DFT results

When the (1 0 0) facet of MgCu2SnSe4 (C2/m) (19.0 Å film) is calculated with DFT-PBEsol, the near-Fermi-level density of states (DOS, window half-width ≈ 0.2 eV) is 0.324 states/eV per atom.

We ran DFT-PBE on the (1 0 0) facet of In2GaP3 (I-4m2) (6.1 Å film) (remark: doubtful: it includes the strain energy of another functional's geometry) and found that its γ_surf is 0.70 J/m2.

We ran DFT-PBE on the (10-10) facet of Fe2Ni (P-3m1) (10.5 Å film) and found that its mean nearest-neighbour distance is 2.400 Å, its extent of the slab's atomic coordinates along the surface normal is 9.067 Å and its min. internuclear distance is 2.323 Å.

We ran DFT-PBE on Co2NiSi6 (I4/mmm) and found that its near-Fermi-level density of states (DOS, window half-width ≈ 0.2 eV) is 0.255 states/eV per atom.

When an arsenic dopant on an oxygen site in tetragonal LaOCl (1 in 8) is calculated with BLYP, the total magnetization of the cell is 1 μB and the max. atomic spin moment ms is 0.515 μB.

When a neutral manganese monovacancy in a sheet of Mn2PAsS6 (30-atom cell) is calculated with DFT-PBE (remark: doubtful), the electron work function is 5.17 eV.

We ran DFT-PBEsol on cubic BaZrO3 and found that its mean atomic volume is 14.6 A^3/atom. Measurements on BaZrO3 (Pm-3m) find a volume of 14.73 Å³/atom (diffraction).

We ran PBE+D3(BJ) on ordered Ga0.5Al0.5Sb0.5As0.5 (Pm) and found that its mean atomic volume is 26.0 A^3/atom.